{"formula": "ZnGeO2", "sg": "P4mm", "xc": "rev-vdW-DF2", "E_f [eV per atom]": -1.14}
{"formula": "Ga5AlP6", "sg": "#8", "case": "under uniaxial strain of -3% in the [010] direction, other dimensions fixed", "xc": "GFN1-xTB (tight binding)", "total energy per atom referenced to zero strain [meV/atom]": 8.495, "stress along the uniaxial loading direction (positive for tension) [GPa]": -4.200}
{"formula": "Cu2Sb-type MnAlGe", "sg": "#129", "case": "-3% uniaxial strain parallel to [001]", "xc": "WC", "calculated band gap Eg [eV]": 0.00, "measured": "unstrained MnAlGe (P4/nmm): band gap 0 eV (metallic, no gap)"}
{"formula": "SnAsGe2", "sg": "#25", "xc": "DFT-r2SCAN", "density of states within about 0.2 eV of the Fermi energy [states/eV per atom]": 0.363, "mean magnitude of the group velocity on the Fermi surface [10⁵ m/s]": 10.10}